{"formula": "Cu1 Hf1 K1 S3", "sg": "Cmcm, No. 63", "case": "gap: HSE06, wavelength: 589, thickness: 500", "xc": "an independent-particle absorption spectrum (r2SCAN, shifted to HSE06's gap)", "calculated absorption onset relative to the band gap [eV]": 0.07, "refractive index n (λ = 589 nm)": 2.77, "birefringence Δn at 589 nm": 0.511}
{"formula": "monoclinic sodium nickel dioxide", "case": "gap: own, wavelength: 589, thickness: 500", "xc": "r2SCAN+U", "calculated absorption onset relative to the band gap [eV]": 0.33, "calculated Kane energy at the minimum direct band gap [eV]": 0.09, "refractive index n (λ = 589 nm)": 3.18, "birefringence Δn at 589 nm": 1.906}
{"formula": "MgZn2Te3", "sg": "Cc", "case": "gap: HSE06, wavelength: 365, thickness: 500", "xc": "an independent-particle absorption spectrum (r2SCAN, shifted to HSE06's gap)", "calculated absorption onset relative to the band gap [eV]": 0.04, "refractive index n (λ = 365 nm)": 3.52, "birefringence Δn at 365 nm": 0.105}
{"formula": "wolframite-type magnesium wolframate", "sg": "P2/c, No. 13", "case": "gap: HSE06, wavelength: 589, thickness: 500", "xc": "an independent-particle absorption spectrum (r2SCAN+U, shifted to HSE06's gap)", "calculated absorption onset relative to the band gap [eV]": 0.07, "refractive index n (λ = 589 nm)": 2.14, "birefringence Δn at 589 nm": 0.111, "experimental value": "refractive index 2.2027 (at 633 nm, greatest principal value, prism coupler)"}
{"formula": "O5 Sr1 V2", "sg": "Pmmn, No. 59", "case": "gap: HSE06, wavelength: 589, thickness: 500", "xc": "an independent-particle absorption spectrum (r2SCAN+U, shifted to HSE06's gap)", "calculated absorption onset relative to the band gap [eV]": 0.07, "refractive index n (λ = 589 nm)": 2.03, "birefringence Δn at 589 nm": 0.135}
{"formula": "Ag2SiS3", "sg": "Cmc21", "case": "gap: HSE06, wavelength: 589, thickness: 500", "xc": "an independent-particle absorption spectrum (r2SCAN, shifted to HSE06's gap)", "calculated absorption onset relative to the band gap [eV]": 0.50, "refractive index n (λ = 589 nm)": 2.59, "birefringence Δn at 589 nm": 0.049}
{"formula": "nickel orthogermanate", "sg": "Fd-3m, No. 227", "case": "gap: HSE06, wavelength: 589, thickness: 500", "xc": "an independent-particle absorption spectrum (r2SCAN+U, shifted to HSE06's gap)", "calculated absorption onset relative to the band gap [eV]": 0.89, "refractive index n (λ = 589 nm)": 2.03, "birefringence Δn at 589 nm": 0.007}
{"formula": "Sr2TeF2", "sg": "P-3m1", "case": "gap: HSE06, wavelength: 589, thickness: 500", "xc": "an independent-particle absorption spectrum (r2SCAN, shifted to HSE06's gap)", "calculated absorption onset relative to the band gap [eV]": 1.12, "refractive index n (λ = 589 nm)": 2.02, "birefringence Δn at 589 nm": 0.058}
{"formula": "Hg3ZnS4", "sg": "P-43m", "case": "gap: own, wavelength: 589, thickness: 500", "xc": "r2SCAN+rVV10", "calculated absorption onset relative to the band gap [eV]": 0.08, "calculated Kane energy at the minimum direct band gap [eV]": 7.63, "refractive index n (λ = 589 nm)": 2.93, "birefringence Δn at 589 nm": 0.000}
{"formula": "As1 In1 Se1", "sg": "Pnma, No. 62", "case": "gap: HSE06, wavelength: 589, thickness: 500", "xc": "an independent-particle absorption spectrum (r2SCAN, shifted to HSE06's gap)", "calculated absorption onset relative to the band gap [eV]": 0.07, "refractive index n (λ = 589 nm)": 3.30, "birefringence Δn at 589 nm": 0.579}
{"formula": "Al5 La3 O12", "sg": "Ia-3d, No. 230", "case": "gap: HSE06, wavelength: 589, thickness: 500", "xc": "an independent-particle absorption spectrum (r2SCAN, shifted to HSE06's gap)", "calculated absorption onset relative to the band gap [eV]": 0.71, "refractive index n (λ = 589 nm)": 1.86, "birefringence Δn at 589 nm": 0.000}